crystal, space group, case, theory, remark, result, experiment
wurtzite beryllium oxide, -, +2% [1-100] uniaxial strain, r2SCAN, -, mean ε_trans -0.362 %, -
monoclinic Cs3NaAuI2Cl, "Pm, no. 6", -, r2SCAN, -, heat of formation -1.47 eV per atom, -
tetragonal Ir2CoGa, "P4/mmm, no. 123", -, HSE06, not the ground state; doubtful, cell volume per atom 13.5 Å^3/atom, -
defect chalcopyrite manganese gallium selenide, -, "(001) plane strained biaxially by -3.6%, remaining dimensions unchanged", HSE06, -, calculated band-gap energy 2.41 eV, "unstrained MnGa2Se4 (defective chalcopyrite, I-4): band gap = 2.67 eV (single crystal, 0 K, temperature-dependent optical absorption)"
tetragonal AgAlSnTe4, "I-4, no. 82", -, r2SCAN, -, lowest optical-branch frequency at the BZ center (negative for an imaginary mode) 42.32 cm⁻¹, -
trigonal SiGe4C, "P3m1, no. 156", +0.75% [1-100] uniaxial strain, HSE06, -, calculated band-gap energy 0.00 eV, -
monoclinic Ca2AuIn3, "Cm, no. 8", -, PBEsol, -, intrinsic resistivity at 300 K 24.2 μΩ-cm, -
triclinic LiO8, "P-1, no. 2", -, BEEF-vdW, -, cell volume per atom 11.9 Å^3/atom, -
monoclinic K2CaSn2S4, "C2/m, no. 12", +1.2% isotropic strain within the (100) plane, PBEsol, -, a-axis lattice constant 16.07 Å; unit cell dimension b 4.079 Å; lattice parameter c 10.40 Å; D_calc 2.951 g/cm^3; average nearest-neighbor distance ⟨dNN⟩ 2.698 Å; distance from sulfur to the closest atom in its first coordination shell 2.475 Å, -
TaNiGa, F-43m, -1% biaxial strain in the (001) plane, HSE06, -, D_calc 11.26 g/cm^3; average nearest-neighbor distance ⟨dNN⟩ 2.457 Å; distance from gallium to the closest atom in its first coordination shell 2.457 Å; maximum first-shell Ga–neighbour separation r_max 2.457 Å; strain along the (001) plane normal 0.813 %, -
rhombohedral ordered In0.25Al0.75As0.5Sb0.5, "R3m, no. 160", +1.5% isotropic strain within the (0001) plane, HSE06, -, cell volume per atom 28.1 Å^3/atom, -
tetragonal RuTiAl, "I4mm, no. 107", -, PBEsol+SOC, -, density of states N(E) averaged over approximately EF ± 0.4 eV 0.815 states/eV per atom; largest local spin magnetic moment μ_spin 0.449 μB; largest single-atom μ_orb (magnitude) 0.009 μB, -